Computed values

1. cubic HfIr<sub>7</sub> (Fm-3m, No. 225): PET-OMat-S (machine-learned potential) bulk modulus 298 GPa
2. trigonal Pt<sub>3</sub>S<sub>2</sub>Se<sub>2</sub>Te<sub>2</sub> (P3m1, No. 156), +1.5% uniaxial strain along [11-20]: rev-vdW-DF2 volume 21.1 Å³/atom
3. tetragonal Nb<sub>3</sub>Fe<sub>2</sub>Cu (P4/mmm, No. 123), on the lattice of Hf3Fe2Cu: DFT-PBEsol density of states within about 0.2 eV of the Fermi level 1.129 states/eV per atom, spin polarisation near the Fermi level 31.27 %, largest spin moment on one atom 1.329 μB
4. orthorhombic SrPbSnO<sub>4</sub> (Cmcm, No. 63): vdW-DF2 mean electron mass 0.42 m_e
5. Mo2SSeTe2 (P3m1): r²SCAN+rVV10 density 6.928 g/cm³, mean distance to the nearest neighbour 2.591 Å, lattice constant a 3.384 Å, lattice constant c 13.49 Å, mean distance from the Mo site to its 6 nearest neighbours 2.601 Å
6. tetragonal LuTi<sub>2</sub>Ir<sub>2</sub> (I4/mmm, No. 139): PET-OMat-S (machine-learned potential) (remark: without LO-TO splitting) top optical phonon 306 cm-1
7. monoclinic BeP<sub>2</sub> (beryllium diphosphide) (P2<sub>1</sub>/c, No. 14), -0.5% biaxial strain in the (010) plane: DFT-HSE06 lattice constant a 8.133 Å, lattice constant b 6.871 Å, lattice constant c 7.014 Å, density 2.463 g/cm³, mean distance to the nearest neighbour 2.136 Å, shortest distance from Be to its first shell of neighbours 2.113 Å; vs observed: unstrained BeP2 (phase not stated): density = 2.49 g/cm³
8. MoInO4 (Cmmm): PBEsol+SOC largest spin moment on one atom 0.872 μB, largest orbital moment on one atom, in size 0.039 μB
9. Ti2Ni7 (Fmmm): WC (remark: doubtful: it includes the strain energy of another functional's geometry) energy of formation -0.35 eV/atom
10. simple hexagonal Si (P6/mmm), started as Cmcm: vdW-DF-cx volume 15.3 Å³/atom; vs observed: Si (Fd-3m): volume = 20.02 Å³/atom (298 K, diffraction)
11. monoclinic C<sub>32</sub>H<sub>22</sub>O<sub>2</sub> (P2<sub>1</sub>/c, No. 14): HSE06+D3 theoretical smallest direct gap 2.343 eV, hole mass (harmonic mean over directions) 0.892 m_e
12. trigonal Ga<sub>2</sub>Al<sub>2</sub>As<sub>3</sub>Sb (P3m1, No. 156): rSCAN energy of formation -0.46 eV/atom
13. orthorhombic Bi<sub>2</sub>GeO<sub>5</sub> (Cmc2<sub>1</sub>, No. 36): mBJ theoretical smallest direct gap 3.767 eV; vs observed: Bi2GeO5 (orthorhombic, Cmc21): optical gap = 3.35 eV (powder, nanostructure, from absorption edge near 370 nm, nanosheet microflowers, UV-vis diffuse reflectance)
14. orthorhombic NaCdVO<sub>4</sub> (Cmcm, No. 63): PBE+U net moment 0.00 μB/atom
15. orthorhombic MnAuNiAl (Pmmm, No. 47): DFT (LDA) (remark: not the ground state; without LO-TO splitting) top optical phonon 332 cm-1
16. hexagonal Y<sub>3</sub>Pt<sub>2</sub>Au<sub>3</sub> (P-62m, No. 189): DFT-HSE06 (remark: doubtful: it includes the strain energy of another functional's geometry) energy of formation -1.10 eV/atom